DFT results

Within DFT-r2SCAN, Cu2W4O11Te2 in Immm (remark: the magnetic order is undecided) is found to have a magnetic moment per atom of 0.0 Bohr magnetons per atom.
Within DFT-HSE06, LuOF in R-3m is found to have a calculated smallest direct gap of 6.95 eV and a calculated E_gap with SO coupling of 6.87 eV.
Within r2SCAN+U, LiCrTiO4 in P4122 is found to have a largest atomic magnetic moment of 2.40 Bohr magnetons, a Js of 0.00 T and an energy by which FM order is favored over the best competing order of -22 meV per magnetic atom.
Within DFT-r2SCAN, Rh3As2Se4 in Pbca is found to have a B0 of 133 GPa.
wurtzite cadmium sulphide in P6_3mc was studied in r2SCAN+rVV10, where its ρ equals 4.79 g/cm3, its E_compound − E_competing phases equals -396 meV per atom and its cohesion energy equals 2.98 eV per atom. Measurements on CdS (P63mc) find a density of 4.82 g/cm³ (greenockite, hexagonal) and a cohesive energy of 131.6 kcal/mol, or 2.853 eV per atom.
Ni5Sb4O15 in P-3 was studied in DFT-r2SCAN, where its ρ equals 6.61 g/cm3, its E_compound − E_competing phases equals 89 meV per atom, its cohesion energy equals 4.51 eV per atom and its N(EF) equals 0.16 per eV per atom.
WSeCl4 in I4 was studied in G0W0 from r2SCAN (with r2SCAN's spin-orbit coupling added), where its calculated minimum direct band gap (G0W0+SOC) equals 3.30 eV and its calculated difference between the direct and fundamental band gaps (G0W0+SOC) equals 0.05 eV.
ScNiB3 in P3m1 was studied in DFT-r2SCAN, where its magnetic moment per atom equals 0.0 Bohr magnetons per atom.
monoclinic Y2MoO6 was studied in DFT-r2SCAN, where its magnetic moment per atom equals 0.0 Bohr magnetons per atom.
Rh2SbTe in P-6m2 was studied in r2SCAN+rVV10, where its shear modulus equals 52 GPa and its Young's modulus equals 140 GPa.
thallium titanium oxide (Tl2Ti4O9) in C2/m was studied in r2SCAN+rVV10, where its atomic volume equals 14 A^3/atom. Experiment gives it a volume of 13.78 Å³/atom (diffraction).
Sr6Zr2SnO10S2 in P-1 was studied in DFT-HSE06, where its calculated bandgap energy equals 3.9 eV.
uranium hafnium phosphide (U4Hf3P8) in R-3m was studied in DFT-r2SCAN, where its heat of formation equals -1.3 eV per atom.
Within DFT-r2SCAN, Zn2Si5O12 in P2 is found to have a calculated bandgap energy of 4.7 eV.
Sn7Ge15IrSbO48 in P1 was studied in r2SCANh, where its magnetic moment per atom equals 0.0 Bohr magnetons per atom.
lead mercury ruthenium oxide (Pb3HgRu4O14) in R-3m was studied in DFT-PBEsol, where its B0 equals 171 GPa.
Within DFT-r2SCAN, RbNa2CaPd6B2 in P6/mmm (face: (0 0 1)) is found to have a Wulff-shape surface energy Σγ_hkl A_hkl/ΣA_hkl of 0.58 J/m^2, a percentage of total facet area from the dominant form in the equilibrium morphology of 50 %, a Wulff shape flatness of 2.03, an elongation of the equilibrium crystal habit of 1, a sphericity of the Wulff shape of 0.83 and a formation energy E_f of 5 nm NPs of -0.269 eV per atom.
Pt3Cd8 intermetallic in I4/mmm (non-spin-polarized) was studied in DFT-r2SCAN, where its ρ equals 9.93 g/cm3, its cohesion energy equals 2.58 eV per atom and its N(EF) equals 0.412 per eV per atom.
BiTaO4 in C2/c was studied in DFT-r2SCAN, where its ρ equals 9.53 g/cm3, its E_compound − E_competing phases equals 40 meV per atom and its cohesion energy equals 5.99 eV per atom. Measurements on BiTaO4 (phase not stated) find a density of 9.149 g/cm³ (from XRD lattice parameters).
Within DFT-PBEsol, the (110) facet of Ti2WNi intermetallic in Fm-3m (non-spin-polarized) is found to have an E_surf of 2.6 J/m^2.
FeB-type LaSi in Pnma was studied in DFT-r2SCAN, where its average vacancy-set energy equals 1.76 eV.
Within DFT-r2SCAN, Cd2SbBr2 in P2_1/c is found to have a magnetic moment per atom of 0.0 Bohr magnetons per atom.
The (0001) facet of Co2NiSn3 intermetallic in P6/mmm was studied in DFT-r2SCAN, where its E_surf equals 0.9 J/m^2.
ordered Cd0.5Zn0.5F2 in I4_1/a was studied in DFT-r2SCAN, where its ρ equals 5.68 g/cm3, its E_compound − E_competing phases equals 22 meV per atom and its cohesion energy equals 3.53 eV per atom.